First-principles data

With PBEsol, we obtain for orthorhombic Pb4Ca2TeSe3S2 (Pmm2) a calculated energy band gap of 0.65 eV.
With optB86b-vdW, we obtain for sulfur substituting for oxygen (SO) in MgGeO3 ilmenite (1 in every 24 substituted) a calculated maximum bandgap in the neighbourhood of the Fermi energy of 3.256 eV and a calculated HOMO-LUMO gap of 3.256 eV. In the lab, undoped MgGeO3 (Pbca) shows an optical gap of 5.68 eV (polycrystal, 295 K, diffuse reflectance).
Calculations on trigonal Pt2RuSc3 (P-3m1) with r²SCAN yield an E_f of -1.12 eV atom⁻¹.
With r²SCAN, we obtain for Mn substituting for Ag in Ag2TiF6 (P-31m) (1 in 6) a cell spin magnetic moment of 4.01 Bohr magnetons and a max. atomic spin moment m_s of 4.618 Bohr magnetons.
With r²SCAN, we obtain for a neutral fluorine monovacancy (VF) in tetragonal KBrF4 (I4/mcm) (24-atom supercell, referenced to the pure elements) a formation energy E_f of 2.54 eV.
Calculations on Cu2HgGeTe2S2 (Fmm2) with WC yield an E_f of -0.14 eV atom⁻¹.
Calculations on a (110) film of Sc3RuAg2 (about 9 Å thick (on the ordered crystal's own axes), with Cu for the outermost Ag) with HSE12 yield a work function Φ of 3.48 eV.
With PBEsol, we obtain for the (10-11) surface of Mo2Al (P-3m1) (6.6 Å film) an average DOS within approximately ±0.2 eV of the Fermi level of 0.650 states/eV per atom.
With r²SCAN, we obtain for tetragonal SrBa (I41/amd) an E_f of 0.00 eV atom⁻¹.
With PET-OMAD-S (machine-learned potential), we obtain for neutral antisite gold on the tantalum sublattice (AuTa) (site 1 of 2) in hexagonal AuTa4C2P (P-6m2) (32-atom supercell, referenced to the pure elements) a formation energy E_f of 5.25 eV.
Calculations on a neutral cadmium monovacancy (VCd) (site 4 of 4) in trigonal Zn2Cd4S5Se (P3m1) (36-atom supercell, referenced to the pure elements) with BEEF-vdW yield a formation energy E_f of 3.67 eV.
With SOGGA, we obtain for a (010)-oriented monoclinic Zr2Hf4CN5 surface (C2/m) (4.8 Å thick film) (remark: doubtful: it includes the strain energy of another functional's geometry) a surface energy per unit area of 3.32 J/m^2.
Calculations on a neutral Ti vacancy (site 4 of 4) in Ti4Pt4GeSi3 (R3m) (36-atom cell, from the pure elements) with HSE06 (remark: doubtful: it includes the strain energy of another functional's geometry) yield a formation energy E_f of 5.26 eV.
Calculations on Y5Ni2Te (Fmmm) with LDA yield an average DOS within approximately ±0.4 eV of the Fermi level of 1.037 states/eV per atom.
Calculations on sodium substituting for copper (NaCu) in 2H-CuScO2 (1 in every 8 substituted) with DD-r2SCANH yield a calculated maximum bandgap in the neighbourhood of the Fermi energy of 3.921 eV and a calculated HOMO-LUMO gap of 3.921 eV. Experiment gives undoped CuScO2 (3-layer polytype, R-3m) an optical gap of 3.88 eV (powder, UV-vis absorption spectra).
With PBEsol+DMFT, we obtain for platinum substituting for cobalt (PtCo) (4-fold site) in hexagonal Co6FeP4 (P-6m2) (1 in every 18 substituted) (remark: not the ground state) a largest long-lived d-shell local moment in the paramagnetic state of 2.433 Bohr magnetons and a maximum equal-time d-shell moment of 2.647 Bohr magnetons.
Calculations on cubic InAuNi4 (F-43m) with PBEsol (remark: not the ground state; doubtful) yield an average DOS within approximately ±0.4 eV of the Fermi level of 1.053 states/eV per atom.
With HSE06, we obtain for a (10-11) film of HfB2 (about 15 Å thick) an average DOS within approximately ±0.2 eV of the Fermi level of 0.141 states/eV per atom.
With r²SCAN, we obtain for monoclinic Sn2Ge6SeS3Te4 (Pm) (remark: doubtful) a conduction-band effective mass of 0.36 m₀.
Calculations on triclinic InHgTlBr3Cl3 (P1) with LDA (remark: doubtful: it includes the strain energy of another functional's geometry) yield an E_f of -1.00 eV atom⁻¹.
Calculations on zirconium substituting for calcium (ZrCa) in cubic CaSrBa2 (F-43m) (1 in every 8 substituted) with HSE06 yield an average DOS within approximately ±0.4 eV of the Fermi level of 1.181 states/eV per atom.
With r²SCAN, we obtain for a (001)-oriented orthorhombic CoHfSi surface (Pnma) (10.5 Å thick film) a work function Φ of 3.61 eV.
With revPBE0, we obtain for triclinic In7PAsSb5 (P1) a calculated maximum bandgap in the neighbourhood of the Fermi energy of 0.857 eV and a calculated HOMO-LUMO gap of 0.857 eV.
Calculations on tetragonal ZnNbTi2 (P4/mmm) with PBEsol yield an average DOS within approximately ±0.4 eV of the Fermi level of 1.020 states/eV per atom.